DFT results

IrFe₅ (space group C2/m, No. 12) by r²SCAN → cell volume per atom 10.7 Å^3/atom
Y₂ScInN₄ (space group Pmm2, No. 25) by PET-OMat-S (machine-learned potential) → cell volume per atom 13.5 Å^3/atom
Au₈In₃Sn (space group R3m, No. 160) by r²SCAN+SOC → cell volume per atom 20.5 Å^3/atom
manganese monosulfide (space group I4̄m2, No. 119) by SCAN → cell volume per atom 21.0 Å^3/atom [lab value: MnS (F-43m): volume 21.95 Å³/atom (diffraction)]